Computed values

formula & symmetry & system & theory & calculated min. direct gap [eV] & lab value \\
\hline
cadmium tin magnesium oxide Cd$_{2}$SnMgO$_{4}$ & No. 99 & pressurized to 10 GPa & HSE03 & 1.872 & - \\
ordered Mg$_{0.5}$Zn$_{0.5}$SnO$_{3}$ & No. 146 & - & DFT-PBE & 1.721 & - \\
diantimony tritelluride (Sb$_{2}$Te$_{3}$) & - & free-standing 2D crystal & HSE06@PBE & 1.154 & - \\
ordered In$_{0.25}$Ga$_{0.25}$Al$_{0.5}$P & No. 6 & - & PBE0@PBE & 2.769 & - \\
scandium calcium sulfide Sc$_{2}$CaS$_{4}$ & No. 141 & with the lattice vectors of Lu$_{2}$CaS$_{4}$ & DFT-PBE & 1.982 & - \\
zinc blende Si$_{0.5}$Ge$_{0.5}$ & - & - & PW91 & 1.615 & - \\
elemental silicon-I & - & - & DFT (LDA) & 2.529 & smallest direct gap = 3.4 eV (300 K) \\
cadmium metasilicate (CdSiO$_{3}$) & No. 155 & - & DFT-PBEsol & 1.976 & CdSiO3 (P21/c): band gap = 5.1 eV (powder, 10 K, synchrotron UV-VUV luminescence excitation edge) \\
ordered InP$_{0.8}$As$_{0.2}$ & No. 82 & pressurized to 6 GPa & HSE06@PBE & 1.403 & - \\
ordered AlP$_{0.5}$As$_{0.5}$ & No. 115 & uniaxial strain ∥ [110]: +2%, transverse dimensions constant & HSE06@PBE & 2.099 & - \\
ordered Mg$_{0.5}$Zn$_{0.5}$O & No. 123 & (001) biaxial strain, ε = +0.75% & GW (G0W0 from PBE) & 4.495 & Mg0.5Zn0.5O (alloy, P63mc): band gap = 4.5 eV (film) \\
ZrSSe & - & free-standing 2D crystal & DFT-PBEsol & 1.196 & - \\
Sr2TiSnO6 & I4/m & - & DFT (LDA) & 3.177 & - \\
barium fluorogermanate (BaGeF$_{6}$) & No. 166 & (0001) biaxial strain, ε = +2.4% & DFT-HSE06 & 7.879 & - \\
Ba2ZrPbO6 & P4/mmm & +2% uniaxial strain along [001] & PW91 & 0.757 & - \\
gallium monoselenide (GaSe) & No. 187 & - & GW (G0W0 from PBE) & 1.648 & smallest direct gap = 2.02 eV (2H epsilon layered hexagonal, 300 K, optical absorption) \\
platinum cadmium oxide Pt$_{3}$CdO$_{6}$ & No. 65 & with the lattice vectors of Pt$_{3}$ZnO$_{6}$ & DFT-PBEsol & 0.351 & - \\
indium aluminum phosphide InAl$_{2}$P$_{3}$ & No. 156 & pressurized to 2 GPa & DFT-HSE06 & 2.708 & - \\
phenacite-type trigermanium tetranitride & - & +2.4% uniaxial strain parallel to [0001] & DFT-PBEsol & 1.690 & - \\
ordered Sn$_{0.75}$Ge$_{0.25}$O$_{2}$ & No. 12 & (001) biaxial strain, ε = +1.5% & revTPSS & 0.908 & - \\
rutile germanium(IV) oxide & No. 136 & (100) biaxial strain, ε = +1% & DFT-HSE06 & 3.470 & unstrained GeO2 (rutile, P42/mnm): band gap = 4.68 eV (10 K, optical absorption) \\
ordered Hg$_{0.5}$Cd$_{0.5}$S$_{0.75}$Se$_{0.25}$ & No. 156 & (11$\bar{2}$0) biaxial strain, ε = -1.5% & B3PW91 & 0.838 & - \\
lithium bismuth iodide LiBiI$_{4}$ & No. 74 & +1% biaxial (001) strain at constant perpendicular cell length & DFT-r2SCAN & 2.111 & - \\
scandium yttrium aluminum oxide ScYAl$_{2}$O$_{6}$ & No. 164 & - & WC & 4.024 & - \\
gallium indium oxide GaInO$_{3}$ & No. 12 & - & PBE0@PBE & 3.748 & band gap = 3.3 eV (β-Ga2O3 type, approximate) \\
wurtzite zinc monoselenide & No. 186 & +1.5% biaxial (0001) strain at constant perpendicular cell length & DFT (LDA) & 1.048 & unstrained ZnSe (wurtzite, P63mc): band gap = 2.8 eV \\
Ge$_{2}$N$_{2}$O & No. 36 & - & DFT-r2SCAN & 3.524 & - \\
Ca2ScNbO6 & P4/mmm & - & HSEsol & 2.713 & - \\
cubic BaTiO3 & Pm-3m & +2.25% shear strain between [110] and [001] & PBE0 & 3.897 & unstrained BaTiO3 (Pm-3m): band gap = 3.41 eV (thermal gap from high-temperature equilibrium conductivity (above 600 C), conductivity minimum vs PO2) \\
cadmium palladium oxide CdPdO$_{2}$ & No. 53 & - & HSE06@PBE & 2.289 & - \\
ordered Mg$_{0.75}$Zn$_{0.25}$Te & No. 215 & +2% biaxial (111) strain at constant perpendicular cell length & DFT-PBE & 1.594 & - \\
aluminum(III) oxide (Al$_{2}$O$_{3}$) & No. 160 & +1.6% uniaxial strain parallel to [0001] & GW (G0W0 from PBE) & 6.311 & unstrained Al2O3 (sapphire, R-3c): band gap = 8.86 eV (perpendicular orientation) \\